Within PBEsol, rubidium thallium rhodium fluoride (Rb2TlRhF6) (No. 225) is found to have an atomic volume of 18.6 Å³ per atom.
Within r2SCAN, indium gallium nitride (InGa3N4) (No. 160) ([1-100]–[11-20] shear strain: +0.75%) is found to have a lowest zone-centre optic mode frequency (negative when imaginary) of 76.05 cm^-1.
Within LDA, Ba2CdWO6 (I4/m) is found to have a heat of formation of -2.77 eV per atom.
PtIr2Cu3 intermetallic (No. 187) was studied in MACE-MPA-0 (machine-learned potential), where its G_VRH equals 77.97 GPa, its VRH Young's modulus equals 208.9 GPa, its elastic stiffness constant C11 equals 384.7 GPa, its elastic stiffness constant C12 equals 202.8 GPa, its elastic stiffness constant C13 equals 126.7 GPa and its elastic stiffness constant C33 equals 308.7 GPa.
SrCaO4 (C2) was studied in WC, where its electron effective mass equals 1.18 m_0.
Hf2TaVS4Se4 (C2/m) was studied in LDA, where its total magnetic moment per atom equals 0.15 μB per atom.
Within LDA, lithium sodium indium iodide (Li2NaInI4) (No. 10) (remark: doubtful: it includes the strain energy of another functional's geometry) is found to have a heat of formation of -1.25 eV per atom.
Within WC, KScS2 (P-3m1) is found to have a hole effective mass (harmonic mean over directions) of 0.482 m_0.
NiPdAg2O4 (P2/m) (+2% biaxial strain in the (001) plane, other dimensions held) was studied in PBE0, where its calculated band gap equals 2.29 eV.
Within r2SCAN, Sc2Cu2S2TeSe (Cm) (remark: without LO-TO splitting) is found to have a highest optical phonon frequency at Γ of 311 cm^-1.
Within LDA (VWN), gallium(II) sulfide (GaS) (No. 166) (uniaxially strained by -2% along [11-20]) is found to have a calculated band gap of 1.53 eV. Experiment gives GaS (3-layer polytype, R-3m) a band gap of 2.55 eV (film, room-temperature photoluminescence).
BaAuIn3 intermetallic (No. 107) was studied in r2SCAN, where its lattice parameter a equals 4.813 Å, its lattice parameter c equals 12.04 Å, its crystal density equals 8.078 g cm⁻³ and its mean nearest-neighbour (NN) spacing equals 2.956 Å.
Ge3Si (No. 51) (-1.5% isotropic strain within the (010) plane) was studied in rVV10, where its atomic volume equals 22.7 Å³ per atom.
copper nickel silicide (CuNi2Si) (No. 140) (cell parameters taken from PtNi2Si) was studied in r2SCAN, where its room-temperature resistivity equals 17.6 μΩ·cm.
Cs3NaMoWO8 (No. 156) (-1% isotropic strain within the (0001) plane) was studied in r2SCAN, where its ε(0) equals 7.6.
Within PET-OMat-S (machine-learned potential), Y2IrNi3 intermetallic (No. 166) is found to have a compression modulus of 133 GPa.
Within PET-OMat-S+D3(BJ) (machine-learned potential), strontium gallium aluminum telluride (SrGaAlTe4) (No. 125) is found to have an atomic volume of 31.8 Å³ per atom.
Within HSE06, lanthanum manganese silicide (LaMnSi2) (No. 63) is found to have an atomic volume of 20.1 Å³ per atom. As measured, LaMnSi2 (Cmcm) has a volume of 18.86 Å³/atom (293 K, diffraction).
Within PET-OMAD-S (machine-learned potential), TaW3Mo3Al intermetallic (No. 146) is found to have an elastic stiffness constant C44 of 129.1 GPa, a Hill-averaged Poisson ratio of 0.312, a vL (polycrystal) of 5.285 km/s, a polycrystalline shear wave velocity of 2.761 km/s and a θD from elastic constants of 367.1 K.
Within PET-OMat-S+D3(BJ) (machine-learned potential), indium aluminum antimonide (In3AlSb4) (No. 6) (cell parameters taken from Ga3AlSb4) (remark: without LO-TO splitting) is found to have a highest optical phonon frequency at Γ of 376 cm^-1.
Within PBEsol, Co3InN (Pm-3m) (remark: without LO-TO splitting) is found to have a highest optical phonon frequency at Γ of 526 cm^-1.
Within LDA, ZrGaTl2 (I4/mmm) is found to have an atomic volume of 20.4 Å³ per atom.
Within r2SCAN, α-PbO2-type germanium dioxide (No. 60) is found to have a lowest zone-centre optic mode frequency (negative when imaginary) of 199.3 cm^-1.
Within HSE06, sodium gold hafnium telluride (NaAu3HfTe4) (No. 215) is found to have a calculated min. direct gap of 1.646 eV.
Within r2SCAN, barium lanthanum telluride (BaLaTe2) (No. 166) is found to have a lattice parameter a of 4.728 Å, a lattice parameter c of 23.77 Å, a crystal density of 5.753 g cm⁻³ and a mean nearest-neighbour (NN) spacing of 3.329 Å.
Within r2SCAN, magnesium indium selenide (Mg3In2Se6) (No. 146) is found to have a heat of formation of -1.10 eV per atom.
Within HSE06, barium calcium germanide (Ba2Ca3Ge) (No. 166) is found to have an atomic volume of 41.3 Å³ per atom.
Ti4ZrS5Se5 (No. 156) was studied in r2SCAN+D3(BJ), where its heat of formation equals -1.48 eV per atom.
Within MACE-MPA-0 (machine-learned potential), potassium silver iridium chloride (K2AgIrCl6) (No. 164) (uniaxially strained by +0.5% along [1-100]) is found to have a lowest zone-centre optic mode frequency (negative when imaginary) of -30.54 cm^-1.
Within PBEsol, sodium indium oxide (Na5InO4) (No. 12) is found to have an electron effective mass of 0.33 m_0.
Within PBEsol, TaTi2Mo5 (I4/mmm) is found to have a mean density of states in a window of roughly ±0.2 eV centred on EF of 0.902 states/eV per atom, a G_VRH of 71.63 GPa, a VRH Young's modulus of 193.9 GPa, an elastic stiffness constant C11 of 324.9 GPa, an elastic stiffness constant C12 of 192.1 GPa and an elastic stiffness constant C13 of 154.5 GPa.
Within PBEsol, HfSiS4 (No. 141) is found to have a compression modulus of 94 GPa.